| crystal | space group | measured | functional | result |
|---|---|---|---|---|
| ordered CuAlSe$_{1.5}$S$_{0.5}$ | C2 | - | HSE | theoretical E$_{g}$^dir 2.46 eV; theoretical electronic band gap E$_{g}$ with SOC included 2.44 eV; theoretical density 4.43 g/cm^3; formation energy ΔE$_{cp}$ relative to the most competing phases 5 meV atom⁻¹ |
| Gd$_{3}$AuO$_{6}$ | P-1 | - | HSE | theoretical E$_{g}$^dir 3.48 eV; theoretical electronic band gap E$_{g}$ with SOC included 3.47 eV |
| Na$_{2}$Zn$_{2}$Se$_{3}$ | C2/c | - | HSE | theoretical E$_{g}$^dir 2.61 eV; theoretical electronic band gap E$_{g}$ with SOC included 2.53 eV |
| potassium tritelluride (K$_{2}$Te$_{3}$) | Pnma | - | HSE | theoretical E$_{g}$^dir 1.52 eV |
| Ba$_{4}$ZrN$_{4}$ | P-1 | - | HSE | theoretical E$_{g}$^dir 1.80 eV; theoretical electronic band gap E$_{g}$ with SOC included 1.80 eV |
| CaFe2O4-type strontium yttrium oxide | - | band gap 6.1 eV (vacuum-ultraviolet reflectance) | HSE | theoretical E$_{g}$^dir 5.30 eV |
| Hg$_{2}$CdSe$_{3}$ | Cc | - | HSE | theoretical E$_{g}$^dir 0.35 eV; theoretical electronic band gap E$_{g}$ with SOC included 0.22 eV |
| K$_{2}$HfSe$_{3}$ | Cmc2$_{1}$ | - | HSE | theoretical E$_{g}$^dir 2.43 eV; theoretical electronic band gap E$_{g}$ with SOC included 2.41 eV |
| cubic germanium telluride | - | GeTe (R3m): optical gap 0.8 eV (crystalline, approximate absorption edge, probably Burstein-shifted above the true gap) | HSE | theoretical E$_{g}$^dir 0.54 eV; theoretical electronic band gap E$_{g}$ with SOC included 0.39 eV |
| ZnC$_{4}$N$_{2}$H$_{14}$Cl$_{4}$ | P2$_{1}$/c | - | HSE | theoretical E$_{g}$^dir 5.43 eV |
| CuGeAsS | R3m | - | HSE | theoretical E$_{g}$^dir 0.39 eV |
| Ag$_{3}$Cu$_{3}$P$_{2}$S$_{8}$ | P1 | Ag1.5Cu1.5PS4 (alloy, Pmn21): band gap 2.37 eV (diffuse reflectance) | HSE | theoretical E$_{g}$^dir 2.52 eV; theoretical electronic band gap E$_{g}$ with SOC included 2.39 eV; theoretical density 4.41 g/cm^3; formation energy ΔE$_{cp}$ relative to the most competing phases 6 meV atom⁻¹ |